We ran HSE06@PBE on xenotime yttrium(III) phosphate and found that its theoretical direct gap E<sub>g</sub>,dir is 8.107 eV. Experimentally, it has an optical gap of 8.55 eV (powder, 7 K, exciton peak in VUV luminescence excitation spectrum).

When InGa3Te2Se2 [P3m1] (+2% biaxial strain in the (0001) plane) is calculated with HSE06@PBE (remark: doubtful: the gap is so narrow that the bands may be crossed or inverted), the theoretical direct gap E<sub>g</sub>,dir is 0.110 eV.

We ran HSE06@PBE on Sr<sub>3</sub>AlAs<sub>3</sub> [#64] (uniaxial strain ε = -1.5% along [100]) and found that its theoretical direct gap E<sub>g</sub>,dir is 1.652 eV.

When PbMgSSe [#187] is calculated with DFT (LDA), the theoretical direct gap E<sub>g</sub>,dir is 1.275 eV.

When Cs<sub>2</sub>HF [#166] (uniaxial strain ε = +2.4% along [0001]) is calculated with HSE06@PBE, the theoretical direct gap E<sub>g</sub>,dir is 4.402 eV.

We ran PBEsol+D4 on KNa<sub>2</sub>CuO<sub>2</sub> [#107] and found that its theoretical direct gap E<sub>g</sub>,dir is 1.936 eV.

When K2Na3Ag3Se4 [Cm] (-1% biaxial strain in the (001) plane) is calculated with DFT (PBE), the theoretical direct gap E<sub>g</sub>,dir is 0.957 eV.

When ordered CdSe<sub>0.5</sub>Te<sub>0.5</sub> [#160] is calculated with HSE06@PBE, the theoretical direct gap E<sub>g</sub>,dir is 0.788 eV.

When Sr<sub>2</sub>GaNbN<sub>4</sub> [#99] is calculated with DFT (PBEsol), the theoretical direct gap E<sub>g</sub>,dir is 0.526 eV.

We ran vdW-DF on ordered BaTi<sub>0.5</sub>Zr<sub>0.5</sub>O<sub>3</sub> [#123] and found that its theoretical direct gap E<sub>g</sub>,dir is 2.408 eV.

We ran PBE+D3 on zincblende Sn<sub>0.5</sub>Si<sub>0.5</sub> (-4.5% biaxial strain in (111), no Poisson relaxation) and found that its theoretical direct gap E<sub>g</sub>,dir is 0.917 eV.

We ran DFT (PBE) on NaLi<sub>2</sub>Bi<sub>3</sub>S<sub>6</sub> [#12] (under biaxial strain of -1.5% in the (010) plane) and found that its theoretical direct gap E<sub>g</sub>,dir is 1.414 eV.

When β-trisilicon tetranitride is calculated with hybrid DFT (HSE06), the theoretical direct gap E<sub>g</sub>,dir is 5.934 eV. In the lab, Si3N4 (Fd-3m) shows a band gap of 5.05 eV.

We ran GW (G0W0@PBE) on ordered InSe<sub>0.75</sub>S<sub>0.25</sub> [#156] and found that its theoretical direct gap E<sub>g</sub>,dir is 1.013 eV.

We ran DFT (LDA) on aluminum(III) oxide [#160] and found that its theoretical direct gap E<sub>g</sub>,dir is 4.264 eV. As measured, Al2O3 (α, R-3c) has a band gap of 8.7 eV (single crystal).

We ran DFT (r2SCAN) on rocksalt lanthanum monoarsenide [#225] (remark: doubtful: the gap is so narrow that the bands may be crossed or inverted) and found that its theoretical direct gap E<sub>g</sub>,dir is 0.395 eV.

We ran optB86b-vdW on ordered Ti<sub>0.5</sub>Zr<sub>0.5</sub>O<sub>2</sub> [#115] (using the HfZrO<sub>4</sub> cell parameters) and found that its theoretical direct gap E<sub>g</sub>,dir is 2.220 eV. Experiment gives unstrained Ti0.5Zr0.5O2 (alloy, Pbcn) a band gap of 3.65 eV (diffuse reflectance at room temperature).

When Ba2SnO4 [I4/mmm] is calculated with HSE06@PBE, the theoretical direct gap E<sub>g</sub>,dir is 4.277 eV.

We ran HSE06@PBE on ordered Mg<sub>0.5</sub>Zn<sub>0.5</sub>SnO<sub>3</sub> [#146] (+3% biaxial strain in (11-20), no Poisson relaxation) and found that its theoretical direct gap E<sub>g</sub>,dir is 3.261 eV.

We ran PBE0 on ordered Hf<sub>0.75</sub>Zr<sub>0.25</sub>O<sub>2</sub> [#38] and found that its theoretical direct gap E<sub>g</sub>,dir is 6.859 eV.

We ran GW (G0W0@PBE) on BiAsSe2Te [R3m] (on the lattice of BiSbSe2Te) and found that its theoretical direct gap E<sub>g</sub>,dir is 0.693 eV.

When spinel magnesium thioaluminate (under biaxial strain of +0.5% in the (001) plane) is calculated with hybrid DFT (HSE06), the theoretical direct gap E<sub>g</sub>,dir is 3.487 eV. When MgAl2S4 (Pnma) is measured, the optical gap is 4.33 eV (at 13 K, by optical absorption, on a single crystal).

We ran rSCAN on 4H-zinc monosulfide (under biaxial strain of +1.6% in the (10-10) plane) and found that its theoretical direct gap E<sub>g</sub>,dir is 2.622 eV. As measured, unstrained ZnS (4H, P63mc) has a band gap of 3.85 eV.

When lithium metaniobate [#160] is calculated with GW (G0W0@LDA), the theoretical direct gap E<sub>g</sub>,dir is 5.452 eV. As measured, LiNbO3 (R3c) has a smallest direct gap of 3.9 eV (single crystal, 298 K, direct transition).

When Na<sub>2</sub>SrGeS<sub>4</sub> [#121] (uniaxial strain ε = +1.5% along [001]) is calculated with HSE06@PBE, the theoretical direct gap E<sub>g</sub>,dir is 3.611 eV. Experiment gives unstrained Na2SrGeS4 (R3c) a band gap of 3.8 eV (powder, optical absorption edge).

When KRbFBr [Pmmm] (at 2 GPa) is calculated with DFT (PBEsol), the theoretical direct gap E<sub>g</sub>,dir is 4.667 eV.

We ran GW (G0W0@PBE) on ordered Hf<sub>0.25</sub>Zr<sub>0.5</sub>Ti<sub>0.25</sub>O<sub>2</sub> [#21] (under biaxial strain of -1% in the (001) plane) and found that its theoretical direct gap E<sub>g</sub>,dir is 4.766 eV.

When SnZrSi<sub>2</sub>O<sub>8</sub> [#38] (pressurized to 1.5 GPa) is calculated with HSE06@PBE, the theoretical direct gap E<sub>g</sub>,dir is 4.833 eV.

When KBH<sub>8</sub>O<sub>7</sub> [#2] is calculated with HSE06@PBE, the theoretical direct gap E<sub>g</sub>,dir is 6.273 eV.

We ran hybrid DFT (HSE06) on GeSi<sub>2</sub>O<sub>6</sub> [#5] (under biaxial strain of -1.2% in the (001) plane) and found that its theoretical direct gap E<sub>g</sub>,dir is 6.941 eV.

When A-type lanthanum sesquioxide (under biaxial strain of +1.6% in the (0001) plane) is calculated with GW (G0W0@PBE), the theoretical direct gap E<sub>g</sub>,dir is 5.275 eV. In the lab, La2O3 (C-form, Ia-3) shows an optical gap of 5.6 eV (film, onset of strong absorption, UV absorption edge).

When GeSi4 [R3m] (-1% uniaxial strain along [0001]) is calculated with DFT (PBE), the theoretical direct gap E<sub>g</sub>,dir is 1.100 eV.